Calculated properties

Q: What does PBEsol give for Ba2H2O2ClBr (P3m1)?
A: The V/N is 22 Å^3/atom.

Q: What does HSE06 give for LiGaCl4 (I-4) (remark: doubtful: two programs disagree under PBEsol)?
A: The V/N is 29 Å^3/atom.

Q: What does PET-OMat-S (machine-learned potential) give for Pb6Se3S2 (C2/m)?
A: The V/N is 30 Å^3/atom.

Task: estimate the r2SCAN result for BaLaAgS3 (Cmcm) (under uniaxial strain of -3% in the [001] direction).
Answer: V/N 26 Å^3/atom

Task: estimate the GAM result for KRhF6 (R-3).
Answer: V/N 15 Å^3/atom

Task: estimate the PET-MAD-S 1.6 (machine-learned potential) result for Sr2AlBiO6 (I4/m).
Answer: V/N 13 Å^3/atom

Q: What does PET-OMAD-S (machine-learned potential) give for TaSi2 (P4/nmm)?
A: The V/N is 15 Å^3/atom.
Experimentally, TaSi2 (P6422) has a volume of 14.47 Å³/atom (diffraction).

Task: estimate the PBEsol result for Sc2In2AlN5 (R-3m) (at 3 GPa).
Answer: V/N 11 Å^3/atom

Task: estimate the PET-MAD-S 1.6 (machine-learned potential) result for SrCaPt2Al (Imm2).
Answer: V/N 23 Å^3/atom

Q: What does WC give for RbAuF4 (Immm)?
A: The V/N is 17 Å^3/atom.
Measurements on RbAuF4 (I4/mcm) find a volume of 18.86 Å³/atom (diffraction).

Task: estimate the PBEsol result for Sr2GaAl7 (P-4m2).
Answer: V/N 22 Å^3/atom

Task: estimate the HSE06 result for Ba2Er2O5 (C2/m).
Answer: V/N 17 Å^3/atom